First-principles data

ZnPtF6 (#148) (+1% [11-20] uniaxial strain) was studied in WC, where its cell volume per atom equals 12.3 A^3/atom. When unstrained ZnPtF6 (R-3) is measured, the volume is 12.37 Å³/atom (diffraction).

Ti5S8 (#12) was studied in DFT (r2SCAN), where its cell volume per atom equals 18.1 A^3/atom.